Computed values

CaNaO2 [P4/mmm, no. 123]
functional: DFT-LDA
density of states within about 0.2 eV of the Fermi level: 1.587 states/eV per atom
mean Fermi velocity: 1.024 10⁵ m/s

α-tin, uniaxial [001] strain of -0.8%
functional: DFT (PBEsol)
density of states within about 0.2 eV of the Fermi level: 0.065 states/eV per atom
energy relative to the unstrained cell: 0.341 meV/atom
uniaxial stress, positive in tension: -0.322 GPa

ordered Ge0.5Sn0.5C [R3m, no. 160]
functional: r2SCAN meta-GGA
density of states within about 0.2 eV of the Fermi level: 0.149 states/eV per atom

Sb2V2P3Cl3 [Pmm2, no. 25], 2 GPa
functional: AM05
density of states within about 0.2 eV of the Fermi level: 0.763 states/eV per atom
spin polarisation near the Fermi level: 24.73 %
largest spin moment on one atom: 1.646 μB

CeS [Fm-3m], on the lattice of LaS
functional: DFT (PBE)
remark: doubtful
density of states within about 0.2 eV of the Fermi level: 3.605 states/eV per atom
spin polarisation near the Fermi level: 73.94 %

RuCoSi2 [P4/mmm, no. 123], 12 GPa
functional: r2SCAN meta-GGA
density of states within about 0.2 eV of the Fermi level: 0.398 states/eV per atom

Nb3B4 [Immm, no. 71], under biaxial strain of -3% in the (001) plane, other dimensions fixed
functional: DFT (PBE)
density of states within about 0.2 eV of the Fermi level: 0.280 states/eV per atom
energy relative to the unstrained cell: 43.57 meV/atom
mean in-plane stress, positive in tension: -23.48 GPa

CoCu [P4/nmm, no. 129]
functional: WC
density of states within about 0.2 eV of the Fermi level: 0.887 states/eV per atom
mean Fermi velocity: 3.365 10⁵ m/s
spin polarisation near the Fermi level: -59.81 %
largest spin moment on one atom: 1.511 μB

PtCuAl4 [P4/mmm, no. 123], 6 GPa
functional: revTPSS
density of states within about 0.2 eV of the Fermi level: 0.339 states/eV per atom

ZnIn5 [R32], +1% biaxial strain in the (0001) plane
functional: DFT (PBEsol)
density of states within about 0.2 eV of the Fermi level: 0.455 states/eV per atom
mean in-plane stress, positive in tension: 0.743 GPa

Mo3CrN4 [P-3m1, no. 164], uniaxial [1-100] strain of +0.8%
functional: DFT (PBE)
density of states within about 0.2 eV of the Fermi level: 0.576 states/eV per atom

MgSnSb2 [R3m, no. 160], cell parameters taken from MgSnBi2
functional: LDA+SOC
remark: doubtful
density of states within about 0.2 eV of the Fermi level: 0.198 states/eV per atom

MgSnSeTe [P-6m2, no. 187], 1.5 GPa
functional: r2SCAN meta-GGA
density of states within about 0.2 eV of the Fermi level: 0.502 states/eV per atom

NiTa2 [Fm-3m, no. 225]
functional: LAK
density of states within about 0.2 eV of the Fermi level: 1.148 states/eV per atom

ordered Hf0.75Ti0.25N [R-3m, no. 166], under biaxial strain of +3% in the (0001) plane, other dimensions fixed
functional: r2SCAN meta-GGA
density of states within about 0.2 eV of the Fermi level: 0.334 states/eV per atom
energy relative to the unstrained cell: 36.81 meV/atom
mean in-plane stress, positive in tension: 17.11 GPa

Ni3Fe [I4/mmm]
functional: PW91
density of states within about 0.2 eV of the Fermi level: 0.973 states/eV per atom
mean Fermi velocity: 2.436 10⁵ m/s
spin polarisation near the Fermi level: -67.14 %
largest spin moment on one atom: 2.782 μB
expt.: Ni3Fe (Pm-3m): ordered moment 2.97 μB (for Fe, neutron diffraction)

IrRuGe2 [Pmc21, no. 26]
functional: TPSS
density of states within about 0.2 eV of the Fermi level: 0.403 states/eV per atom

V4N [Pm-3m, no. 221]
functional: WC
density of states within about 0.2 eV of the Fermi level: 1.240 states/eV per atom

CsCl-type GdAg [Pm-3m]
functional: PBEsol+U
density of states within about 0.2 eV of the Fermi level: 0.957 states/eV per atom
mean Fermi velocity: 4.596 10⁵ m/s
spin polarisation near the Fermi level: 26.72 %
largest spin moment on one atom: 7.037 μB

ZrAlN2 [P-3m1, no. 164]
functional: LDA (VWN)
density of states within about 0.2 eV of the Fermi level: 0.248 states/eV per atom

Hf3VWC5 [R3m, no. 160], cell parameters taken from Ti3VWC5
functional: r2SCAN meta-GGA
density of states within about 0.2 eV of the Fermi level: 0.269 states/eV per atom

ScFeGe [P-62m]
functional: DFT (PBE)
density of states within about 0.2 eV of the Fermi level: 1.015 states/eV per atom
spin polarisation near the Fermi level: -50.02 %
largest spin moment on one atom: 1.948 μB
expt.: ordered moment 0.53 μB (for Fe, at 4 K, by neutron diffraction, on a single crystal)

CoNiIn2 [P4/mmm, no. 123]
functional: r2SCAN meta-GGA
density of states within about 0.2 eV of the Fermi level: 0.432 states/eV per atom
mean Fermi velocity: 6.097 10⁵ m/s
spin polarisation near the Fermi level: -21.81 %
largest spin moment on one atom: 1.262 μB

GeSi3C3Sn [R3m, no. 160], uniaxial [1-100] strain of +0.5%
functional: DFT (PBEsol)
density of states within about 0.2 eV of the Fermi level: 0.139 states/eV per atom
energy relative to the unstrained cell: 0.252 meV/atom
uniaxial stress, positive in tension: 1.215 GPa

La2MoSbSe2 [P-4m2, no. 115], 2 GPa
functional: DFT-LDA
density of states within about 0.2 eV of the Fermi level: 0.739 states/eV per atom

TaGe2Sb [R3m, no. 160]
functional: DFT (PBEsol)
density of states within about 0.2 eV of the Fermi level: 0.552 states/eV per atom
mean Fermi velocity: 3.835 10⁵ m/s

CsRbFe4As4 [C2/m, no. 12], spins antiparallel between neighbouring (110) planes
functional: DFT (PBEsol)
density of states within about 0.2 eV of the Fermi level: 1.132 states/eV per atom
largest spin moment on one atom: 1.485 μB
energy relative to the ferromagnetic start: 34.68 meV per Fe atom

Ni2In-type dicobalt germanide, 2 GPa
functional: WC
density of states within about 0.2 eV of the Fermi level: 1.089 states/eV per atom

zincblende iron mononitride, +1.2% (001) biaxial strain
functional: r2SCAN meta-GGA
density of states within about 0.2 eV of the Fermi level: 0.557 states/eV per atom
mean Fermi velocity: 4.017 10⁵ m/s
energy relative to the unstrained cell: 2.574 meV/atom
mean in-plane stress, positive in tension: 3.613 GPa

B1 lanthanum antimonide, 0.5 GPa
functional: TPSS
density of states within about 0.2 eV of the Fermi level: 0.146 states/eV per atom

GaSbSTe2 [Pm, no. 6]
functional: r2SCAN meta-GGA
remark: doubtful
density of states within about 0.2 eV of the Fermi level: 0.083 states/eV per atom

NbV2MoS6 [R3], +1.5% biaxial strain in the (0001) plane, other dimensions held
functional: DFT (PBE)
remark: doubtful
density of states within about 0.2 eV of the Fermi level: 0.613 states/eV per atom
spin polarisation near the Fermi level: 12.17 %
largest spin moment on one atom: 0.998 μB